barium zirconium sulfide (Pm-3m) | GW (G₀W₀@r2SCAN) | theoretical energy gap 1.50 eV; vs expt.: BaZrS3 (orthorhombic perovskite, Pnma): band gap = 1.96 eV (single crystal, 80 K, photoluminescence)
PbSO3 (P21/m) | DFT-HSE06 | theoretical energy gap 4.52 eV
Be2B2O5 (P21), start: r²SCAN | GW (G₀W₀@r2SCAN) | theoretical energy gap 11.58 eV
IrLa2Si3 (P6/mmm) | DFT-r2SCAN | theoretical energy gap 0.00 eV